Calculated properties

1. titanium diselenide [R3m], P = 0.5 GPa: PBEsol+DMFT calculated bandgap energy 0.0 eV [expt.: TiSe2 (1T, normal state (1x1x1), P-3m1) at ambient pressure: band gap 0.08 eV (300 K, ARPES)]
2. ZrRuCo4 [F-43m], +1% biaxial strain in the (001) plane: PBEsol+DMFT calculated bandgap energy 0.0 eV
3. Zr<sub>2</sub>HfS<sub>4</sub>Se<sub>2</sub> [P-3m1]: rev-vdW-DF2 calculated bandgap energy 0.4 eV
4. C11b niobium disilicide, +6.75% [100]/[001] shear strain: HSE03 calculated bandgap energy 0.0 eV [expt.: unstrained NbSi2 (P6222): band gap 0 eV (a metal, no gap)]